Calculated properties

| Crystal | Symmetry | System | Method | Remark | Result | measured |
|---|---|---|---|---|---|---|
| PbS2 | Fd-3m | - | hybrid DFT (HSE06) | without LO-TO splitting | top optical phonon 290 cm⁻¹ | - |
| Ta₄InGeN₂ | P-6m2 | - | PET-OMat-S (machine-learned potential) | - | lowest optical phonon at the zone centre (negative if imaginary) 57.95 cm⁻¹ | - |
| CaZn₂SiGe | Cmcm | - | hybrid DFT (HSE06) | - | volume 18.9 Å³ per atom | - |
| B₃N₂P | I-4m2 | 9 GPa | DFT-PBEsol | - | volume 7.4 Å³ per atom | - |
| MoCuAl | I4mm | - | hybrid DFT (HSE06) | doubtful: it includes the strain energy of another functional's geometry | energy of formation -0.01 eV per atom | - |
| B20 MnSi | P2₁3 | - | HISS | - | density of states within about 0.2 eV of the Fermi level 0.401 states/eV per atom; spin polarisation near the Fermi level -54.74 %; largest spin moment on one atom 3.590 μB | ordered moment 0.4 μB (B20, for Mn, approximate, helical ordered state) |
| YSc₃Pt₄Sb₄ | P-43m | - | DFT-PBEsol | - | mean electron mass 1.14 electron masses | - |
| Sc₉Ni₂Pd | Immm | - | DFT-PBEsol | - | energy of formation -0.30 eV per atom | - |
| MgIr₂ZnGa₂ | P-3m1 | - | BEEF-vdW | - | density of states within about 0.2 eV of the Fermi level 0.375 states/eV per atom | - |
| MgSnO₃ | R32 | - | DFT (r2SCAN) | - | density 5.641 g/cm³; mean distance to the nearest neighbour 2.040 Å; lattice constant a 5.241 Å; lattice constant c 14.18 Å; mean distance from the Sn site to its 6 nearest neighbours 2.082 Å | - |
| rock-salt NaBr | Fm-3m | - | PBEsol+D3(BJ) | - | calculated band gap 4.40 eV | band gap 7.1 eV |
| K₄SiCN₄ | C2/m | - | DFT (r2SCAN) | - | volume 20.0 Å³ per atom | - |
| La₂YCu₃O₆ | C2/m | - | r²SCAN+D3(BJ)-ATM | doubtful: it includes the strain energy of another functional's geometry | energy of mixing from LaCuO2 and YCuO2 in the R-3m structure 8.212 meV/atom | - |
| MgHfZn | I4mm | - | DFT (LDA) | - | energy of formation -0.08 eV per atom | - |
| MgSc₂SeSTe₂ | P1 | same cell size and shape as MgIn₂SeSTe₂ | RS-DDH | - | calculated band gap 2.43 eV | - |
| BaSr₂CaTe₄ | P2/m | under biaxial strain of +1% in the (100) plane, other dimensions fixed | r²SCAN+SOC | - | calculated band gap 1.82 eV | - |
| Ta2SiGe | Cmmm | - | hybrid DFT (HSE06) | - | calculated band gap 0.00 eV | - |
| Ca₂PF | Pmmn | under biaxial strain of +3% in the (001) plane, other dimensions fixed | DFT (r2SCAN) | - | energy relative to the unstrained cell 16.31 meV/atom; mean in-plane stress, positive in tension 3.834 GPa | - |
| bcc Ta | - | (111) plane strained biaxially by -1% | DFT-PBEsol | - | resistivity from phonons at 300 K (in the basal plane) 12.42 μΩ cm; resistivity from phonons at 300 K (along c) 12.38 μΩ cm; electron-phonon coupling constant λ 0.956; electrons' mean free path at 300 K 3.668 nm | unstrained Ta (Im-3m): resistivity 13.5 μΩ cm (298 K), resistivity 13.1 μΩ cm (293 K), electron–phonon coupling constant 0.67 (by McMillan's formula, inverted McMillan formula from Tc and the Debye temperature) |
| L11 PtPd | R-3m | - | SOGGA | - | volume 14.5 Å³ per atom | - |
| W₄Si₃Ge₅ | Imm2 | - | DFT (r2SCAN) | - | lowest optical phonon at the zone centre (negative if imaginary) 130.3 cm⁻¹ | - |
| PbZnSSe | P3m1 | - | DFT-PBEsol | - | lowest optical phonon at the zone centre (negative if imaginary) 47.08 cm⁻¹ | - |
| rock-salt GaAs | - | - | DFT (LDA) | - | energy of formation -0.06 eV per atom | GaAs (F-43m): formation enthalpy -71 kJ/mol (298 K) |
| Co₂NiSn₄ | R-3m | - | DFT-PBEsol | - | elastic constant C33 178.7 GPa; elastic constant C44 82.96 GPa; Poisson's ratio (Hill average) 0.305; longitudinal speed of sound in a polycrystal 4.712 km/s; transverse speed of sound in a polycrystal 2.497 km/s; elastic Debye temperature 318.9 K | - |
| Al₃PNSb | P3m1 | - | DFT (r2SCAN) | - | density of states within about 0.4 eV of the Fermi level 0.147 states/eV per atom | - |
| ZrCuIn | F-43m | - | DFT (LDA) | - | energy of formation -0.31 eV per atom | - |
| CaNiCuSi₂ | I-4m2 | - | DFT-PBEsol | without LO-TO splitting | top optical phonon 374 cm⁻¹ | - |
| InGa₂Al₃P₆ | P3m1 | - | DFT-PBEsol | - | elastic constant C13 41.40 GPa; elastic constant C33 171.7 GPa; elastic constant C44 34.85 GPa; Poisson's ratio (Hill average) 0.275; Vickers hardness (empirical estimate) 6.546 GPa; longitudinal speed of sound in a polycrystal 6.397 km/s | - |
| MnSb₂ | I4/mcm | - | DFT-PBEsol | - | bulk modulus 70 GPa | - |
| NiSn₄ | I4/mmm | - | optB88-vdW | - | density of states within about 0.2 eV of the Fermi level 0.503 states/eV per atom | - |
| K₂GeH₆ | Fm-3m | - | DFT (r2SCAN) | - | energy of formation -0.08 eV per atom | - |
| BaWO₄ | I4₁/amd | - | hybrid DFT (HSE06) | - | calculated band gap 6.16 eV | - |